DFT results

Bi3 Sb1 Te6 (Cm, monoclinic), nanosheet, 1L nanosheet by PBE+D3 => calculated direct band gap 1.203 eV
magnesium titanium oxide MgTiO3, thin film exposing the (0001) face, about 9 Å thick, with tin in place of the outermost magnesium by HSE03 => calculated direct band gap 3.957 eV
Bi1 Sb1 Te3 (P2/m, monoclinic), nanosheet, N = 2 layers by HSE06 => calculated direct band gap 0.749 eV
MoSeS (P-3m1) by LDA => calculated direct band gap 1.583 eV
As1 Ga2 N1 (11-20) surface (R3m, rhombohedral), 3.6 Å thick film by PBEsol => calculated direct band gap 2.196 eV
gallium aluminum nitride Ga2AlN3 (P3m1, trigonal), (11-20) surface plane, 9.5 Å thick film by PBE0@PBE => calculated direct band gap 3.925 eV; vs measured: Ga2AlN3 (alloy, P63mc): band gap 4.09 eV (film, photoluminescence peak)
indium sulfide InS (R3m, rhombohedral), nanosheet, N = 2 layers by LDA => calculated direct band gap 1.231 eV; vs measured: bulk InS (β, orthorhombic): smallest direct gap 2.58 eV
InGaN2, (010) film, about 12 Å thick (on the ordered crystal's own axes), with Y for the outermost In by HSE06@PBE => calculated direct band gap 1.656 eV
Cs2TiCl6 (Fm-3m), (111) surface, 17.6 Å film by PBE => calculated direct band gap 2.330 eV
antifluorite Na2S (Fm-3m), (110) surface, 7.0 Å film by revPBE+D3 => calculated direct band gap 2.278 eV
W2MoS6 (Cm) by HSE06@PBE => calculated direct band gap 2.137 eV
yttrium niobium oxide YNbO4 (P2/c, monoclinic), (001) surface plane, 10.5 Å thick film by PBE0@PBE => calculated direct band gap 6.336 eV; vs measured: bulk YNbO4 (C2/c): band gap 4.4 eV (transmittance)
TiSiC2 (P3m1) by revPBE => calculated direct band gap 1.007 eV
AlB2P3 (Cmc21), (110) surface, 10.3 Å film by PBE0@PBE => calculated direct band gap 3.019 eV
BNbO4 (I41/amd), (110) surface, 8.7 Å film by LDA => calculated direct band gap 2.785 eV
low cristobalite (SiO2) by PBE0@PBE => calculated direct band gap 8.094 eV; vs measured: SiO2 (P42/mnm): optical gap 8.75 eV (single crystal, 290 K, optical absorption threshold)